Q: What does RPBE give for Ga2AlN3 in P3m1 (at 8 GPa)?
A: The calculated band gap E<sub>g</sub> is 2.8 eV.
Measurements on Ga2AlN3 (alloy, P63mc) find a band gap of 4.09 eV (film, photoluminescence peak).